compound  symmetry  case  method  enthalpy of formation [eV per atom]  observed
aeschynite-type CaNb₂O₆  -  -  r2SCAN meta-GGA  -3.1  CaNb2O6 (Pbcn): formation enthalpy -2664 kJ/mol (powder, 298.15 K)
W₂FeNiB₂  Pmn2₁  -  r2SCAN meta-GGA  -0.3  -
Ta₁₀Ge₆Si  P3̄1m  -  r2SCAN meta-GGA  -0.4  -
SrCu₂Si₂  I4/mmm  -  r2SCAN meta-GGA  -0.4  -
V₂W₄O₁₇  C2/m  -  r2SCAN meta-GGA  -2.3  -
CaMgCu₂Al₂  Cmmm  -  DFT (PBEsol)  -0.2  -
Y8C3OSe4  R-3m  -  r2SCAN meta-GGA  -1.7  -
BaLaAlTiO₆  P4/nmm  -  r2SCAN meta-GGA  -3.5  -
Ti₄GaC₃Te  R3m  -  r2SCAN meta-GGA  -0.8  -
Pt4Ge8P  Pm-3m  -  r2SCAN meta-GGA  0.0  -
Mg₁₁Cd₅In₂Se₁₈  P1  non-spin-polarized  HSEsol  -1.1  -
In₂SbSe₂  R3̄m  -  r²SCAN+rVV10  -0.5  -
Lu6Y4Te15  C2/m  -  r²SCAN+D4  -1.6  -
CaGaTaO₅  C2/c  -  HSE06 hybrid DFT  -2.8  -
Ca2Sc3Ge3  P63/mcm  -  r2SCAN meta-GGA  -0.7  -
Ag7ZnMnGa7O8S8  P1  -  r2SCAN meta-GGA  -1.1  -
SnTa3O6  P63  -  r2SCAN meta-GGA  -2.3  -
Sc₇Ti₂₂TaW₃N₃₃  Cm  -  r2SCAN meta-GGA  -1.8  -
Ta₁₆Au₃Ge₃C₈  Imm2  -  r2SCAN meta-GGA  -0.5  -
Pd₉As₈  Fm3̄m  -  r²SCAN+rVV10  -0.2  -
LuCuO₃  Pnma  -  r²SCAN+U  -2.3  -
Sc2Mg2Zr4Nb2Al9  P-6m2  -  r2SCAN meta-GGA  -0.4  -
In₂TeS₂  I4₁md  -  HSEsol  -0.6  -
NaTaSe₂  P6₃/mmc  -  r2SCAN meta-GGA  -1.1  -
HgZnGa₂As₂Se₂  Pm  -  r²SCAN+rVV10  -0.5  -
Cd₃Al₇B₁₂  P31m  -  r2SCAN meta-GGA  0.0  -
VO2(B)  C2/m  -  r2SCAN meta-GGA  -2.6  V2O4 (α, P21/c): formation enthalpy -341.1 kcal/mol, or -2.465 eV/atom (298 K)
Rb₂Ba₁₀Si₄O₁₉  P4/m  -  r2SCAN meta-GGA  -3.0  -
Mn₂C  Pnnm  -  r2SCAN meta-GGA  -0.1  -
Ba₂TaO₄  I4/mmm  -  r2SCAN meta-GGA  -3.0  -
Sc₄Pd₃Sn  Im3̄m  -  r2SCAN meta-GGA  -0.8  -
NiAl₆TiO₁₂  R3̄  -  r²SCANh  -3.1  -